Calculated properties

- zirconium oxide (ZrO2), slab model of the (101) surface, about 15 Å thick: HSE06@PBE VBM depth below vacuum 8.0 eV
- wurtzite ZnO, (10-10) surface plane, 8.4 Å film: PBE+D3+U VBM depth below vacuum 6.1 eV; vs observed: ionisation energy = 7.82 eV ((10-10) face)
- rhombohedral MoS2, free-standing 2D crystal, 2 layers: HSE06@PBE (remark: doubtful) VBM depth below vacuum 5.6 eV; vs observed: MoS2 (2H monolayer, P63/mmc): ionisation energy = 6.02 eV (monolayer, UPS)
- HfO2 (P42/nmc), (100) surface, 9.0 Å film: DFT (LDA) VBM depth below vacuum 5.3 eV